{"compound": "Hf₂Pb₃Zr", "space_group": "Cmmm", "method": "HISS", "remark": "without LO-TO splitting", "highest-frequency Γ mode without LO–TO splitting [1/cm]": 206}
{"compound": "GeSi₉", "space_group": "Imm2", "method": "PET-OMAD-S (machine-learned potential)", "remark": "without LO-TO splitting", "highest-frequency Γ mode without LO–TO splitting [1/cm]": 500}
{"compound": "CaPt₂Y", "space_group": "P4/mmm", "system": "+0.75% uniaxial strain along [001]", "method": "HSE", "remark": "without LO-TO splitting", "highest-frequency Γ mode without LO–TO splitting [1/cm]": 225}
{"compound": "BeCdSe₄Zn₂", "space_group": "P4̄2m", "system": "on the lattice of BeZn2CdS4", "method": "GGA-PBEsol", "remark": "without LO-TO splitting", "highest-frequency Γ mode without LO–TO splitting [1/cm]": 587}
{"compound": "1T-SiTe₂", "space_group": "P3̄m1", "system": "+2.4% biaxial strain in the (0001) plane, other dimensions held", "method": "rVV10", "remark": "without LO-TO splitting", "highest-frequency Γ mode without LO–TO splitting [1/cm]": 269}
{"compound": "AlRhZn₂", "space_group": "I4̄m2", "method": "PET-OMat-S (machine-learned potential)", "remark": "without LO-TO splitting", "highest-frequency Γ mode without LO–TO splitting [1/cm]": 280}
{"compound": "BaCa₂Zn₂", "space_group": "Cmmm", "method": "HSE", "remark": "without LO-TO splitting", "highest-frequency Γ mode without LO–TO splitting [1/cm]": 169}
{"compound": "HgTe", "space_group": "P3221", "expt.": "HgTe (zinc blende, F-43m): highest zone-centre phonon = 116 cm⁻¹ (film, 1.5 K, resonant Raman scattering)", "method": "GGA-PBEsol", "remark": "without LO-TO splitting", "highest-frequency Γ mode without LO–TO splitting [1/cm]": 165}